DFT results

MS2 run on Sn4AsF4Cl (Cm, #8), +3% biaxial strain parallel to (010) finished: calculated lowest direct bandgap = 0.736 eV
LDA (VWN) run on InCuLa4O8 (C2/m, #12) (remark: doubtful: the gap is so narrow that the bands may be crossed or inverted) finished: calculated lowest direct bandgap = 0.142 eV
HSE06 run on Sn4S5Se3 (P3m1, #156) finished: calculated lowest direct bandgap = 1.653 eV; vs measured: SnS1.25Se0.75 (alloy, P-3m1): optical gap = 1.71 eV (300 K, piezoreflectance)
HSE06@PBE run on BN (P-6m2, #187), -3% uniaxial deformation along [11-20] finished: calculated lowest direct bandgap = 5.889 eV; vs measured: BN (hexagonal (h-BN), P63/mmc): smallest direct gap = 6.4 eV (film, 300 K, photocurrent spectroscopy)
r2SCAN run on BaSrCd4As4 (P-3m1) finished: calculated lowest direct bandgap = 0.654 eV
GW (G0W0 from PBE) run on gamma-H2CdO2, +2% uniaxial deformation along [100] finished: calculated lowest direct bandgap = 3.351 eV
r2SCAN+rVV10 run on TlNaI2 (P4/mmm), on the lattice of TlInI2 finished: calculated lowest direct bandgap = 2.808 eV
GFN1-xTB (tight binding) run on WS2, nanosheet, +1.5% in-plane biaxial strain finished: calculated lowest direct bandgap = 1.912 eV
PBE run on Si6GeC5 (P31m), -3% uniaxial strain along [11-20] finished: calculated lowest direct bandgap = 1.237 eV
HSE06 run on Al2TaNbO8 (Imm2) finished: calculated lowest direct bandgap = 3.833 eV
HSE06@PBE run on Ge5Si3 (Cm, #8), +4.5% uniaxial deformation along [100] finished: calculated lowest direct bandgap = 1.109 eV
GW (G0W0 from PBE) run on Tl2TeCl6 (Fm-3m), +2% uniaxial strain along [001], other dimensions held finished: calculated lowest direct bandgap = 3.699 eV